When orthorhombic MnSrO3 (space group C2221) is calculated with r2SCAN+U, the atomic volume is 11.7 Å^3/atom. Experimentally, MnSrO3 (P63/mmc) has a volume of 11.64 Å³/atom (diffraction).
When orthorhombic MoCa2O4 (space group Pbam) is calculated with DFT (r2SCAN), the mass density is 4.50 g/cm³ and the atomisation energy per atom is 5.78 eV/atom.